First-principles data

compound & symmetry & system & method & remark & result & expt. \\
\hline
P-aurous bromide & - & -1.5% uniaxial strain parallel to [100] & PBE+D3(BJ) & - & lattice constant c 12.40 Å; density 8.439 g/cm³; mean distance to the nearest neighbour 2.487 Å; shortest distance from Br to its first shell of neighbours 2.487 Å; longest distance from Br to its first shell of neighbours 2.487 Å; mean transverse strain 0.626 % & unstrained AuBr (P42/ncm): a = 4.296, c = 12.146 Å (diffraction); unstrained AuBr (phase not stated): density 7.9 g/cm³ \\
ordered AlAs$_{0.5}$P$_{0.5}$ & #156 & - & r²SCAN & - & shear modulus (Hill average) 46.81 GPa; Young's modulus (Hill average) 118.2 GPa; elastic constant C11 152.0 GPa; elastic constant C12 55.91 GPa; elastic constant C13 38.98 GPa & - \\
CaCu$_3$Pt$_4$O$_{12}$ & #204 & constrained to the CaCu$_3$Mn$_4$O$_{12}$ lattice & PBE & doubtful & net moment 0.15 μB per atom & - \\
Mg$_3$H$_4$Se$_5$ & #164 & 4 GPa & HSE06 & - & theoretical band gap 3.24 eV & - \\
ThCr2Si2-type BaPd$_2$As$_2$ & - & - & vdW-DF & - & energy of formation -0.77 eV per atom & - \\
BaYAgCuO$_5$ & #99 & -1% (001) biaxial strain & SCAN & - & spin polarisation near the Fermi level -34.70 %; largest spin moment on one atom 0.331 μB & - \\
Pd$_{12}$Sn$_3$Sb & #25 & - & PBE & - & density of states within about 0.4 eV of the Fermi level 0.464 states/eV per atom & - \\
Sr2RuSnO6 & I4/m, No. 87 & - & vdW-DF-C09 & - & density of states within about 0.2 eV of the Fermi level 0.486 states/eV per atom; spin polarisation near the Fermi level -98.37 %; largest spin moment on one atom 1.314 μB & - \\
In$_2$Ga$_2$Sb$_3$P & #160 & - & PBE0 & - & theoretical smallest direct gap 0.503 eV & - \\
Ru$_3$Ir & #25 & - & PBE & - & volume 13.9 Å³ per atom & - \\
IrNiGeSi & #6 & -0.75% (001) biaxial strain & PBEsol & - & lattice constant a 5.346 Å; lattice constant b 3.398 Å; lattice constant c 5.987 Å; density 10.74 g/cm³; mean distance to the nearest neighbour 2.348 Å; shortest distance from Ge to its first shell of neighbours 2.358 Å & - \\
Cd$_3$S$_2$Se & #156 & - & PET-MAD-S 1.6+D3(BJ) (machine-learned potential) & - & energy of formation -0.81 eV per atom & - \\
ordered Sn$_{0.5}$Si$_{0.5}$O$_2$ & #5 & - & r²SCAN & - & mean electron mass 0.64 electron masses & - \\
RuAg & #123 & - & r²SCAN & doubtful & net moment 0.75 μB per atom & - \\
HfSiO4 & I41md & - & MACE-MPA-0+D3(BJ) (machine-learned potential) & - & volume 10.1 Å³ per atom & HfSiO4 (I41/amd): volume 10.73 Å³/atom (diffraction) \\
La (lanthanum metal) & #139 & - & PET-OMat-S (machine-learned potential) & - & volume 37.4 Å³ per atom & La (Fm-3m): volume 37.03 Å³/atom (diffraction) \\
4H hexagonal metallic silver & - & relaxed from P63/mmc & EAM (force field) & - & bulk modulus 104 GPa & Ag (fcc, Fm-3m): bulk modulus 103.6 GPa (298 K) \\
Ag$_2$GeO$_3$ (silver metagermanate) & #59 & - & PBE+D3(BJ) & doubtful & density of states within about 0.4 eV of the Fermi level 0.103 states/eV per atom & - \\
ordered Hg$_{0.5}$Mg$_{0.5}$S & #156 & - & PBE & - & energy of formation -0.76 eV per atom & - \\
LaZn$_2$GaAs & #129 & - & PET-OMat-S (machine-learned potential) & - & bulk modulus 67 GPa & - \\
CaPb & #139 & constrained to the CaIn lattice & LDA & - & density of states within about 0.4 eV of the Fermi level 0.475 states/eV per atom & - \\
Mn$_6$IrNiN$_2$ & #225 & - & SevenNet-l3i5 (machine-learned potential) & without LO-TO splitting & top optical phonon 546 cm⁻¹ & - \\
orthorhombic barium dichloride & #62 & - & HSE06@PBE & - & theoretical smallest direct gap 6.459 eV & - \\
Li2TiWO6 & R3 & - & PBEsol+U & doubtful & mean electron mass 1.36 electron masses & - \\